DFT results

According to DFT (PBE), ordered Mg$_{0.5}$Cd$_{0.5}$Cu$_2$SiSe$_4$ [#6] (+2% biaxial strain in the (001) plane) has an electron effective mass of 0.10 m0.
At the DFT (PBE) level, In4AlSb5 [Imm2] (remark: doubtful: it includes the strain energy of another functional's geometry) shows an enthalpy of formation of -0.13 eV/atom.
At the DFT (PBEsol) level, TiTaNb$_2$N$_4$ [#123] (at 6 GPa) shows an electronic DOS in a window of about ±0.2 eV centered on the Fermi energy of 0.435 states/eV per atom.
At the PBE+D3(BJ) level, ordered Si$_{0.5}$Ge$_{0.5}$NF [#65] (at 4.5 GPa) (remark: doubtful) shows a distance from nitrogen to the closest atom in its first coordination shell of 1.777 Å.
At the PW91 level, ZrGeSi$_2$O$_8$ [#5] shows an electron effective mass of 0.74 m0.
According to vdW-DF-cx, HfSnS$_4$ [#12] (remark: doubtful: it includes the strain energy of another functional's geometry) has an enthalpy of formation of -1.08 eV/atom.
According to EAM (force field), TiWAl$_2$Co$_2$ [#6] has a bulk elastic modulus of 145 GPa.
According to GLLB-SC, GaScAl2O6 [R3] (+1.6% biaxial strain in the (11-20) plane) has a calculated E$_g$ of 7.04 eV.
According to DFT (PBE), wurtzite CdS (at 4 GPa) has a V/N of 24.4 Å³ per atom. Experimentally, CdS (P63mc) at ambient pressure has a volume of 25.12 Å³/atom (diffraction).
At the DFT (PBEsol) level, ScGa$_2$AlS$_6$ [#146] shows a bulk elastic modulus of 92 GPa.
According to GFN1-xTB (tight binding), Ag$_3$Cl$_2$Br [#139] has a hole effective mass (harmonic mean over directions) of 0.665 m0, a Voigt–Reuss–Hill shear modulus of 6.51 GPa, an aggregate Young's modulus Y (VRH) of 18.83 GPa, an elastic stiffness constant C$_{11}$ of 70.32 GPa and an elastic stiffness constant C$_{12}$ of 62.55 GPa.
According to B3LYP, ordered Sn$_{0.5}$Ge$_{0.5}$Ti$_2$O$_6$ [#5] has a calculated E$_g$ of 5.46 eV.